Simulation summary

[PET-OMAD-S+D3(BJ) (machine-learned potential)] α-P2Zn3: volume = 17.3 Å³/atom [experimental value: volume 18.59 Å³/atom (diffraction)]